DFT results

Experimentally, FeNi3 (Pm-3m) has a saturation moment per atom of 1.183 μB (magnetic induction). FeNi3 (space group No. 225) was studied in WC, where its net magnetic moment μ equals 1.11 μ_B/atom.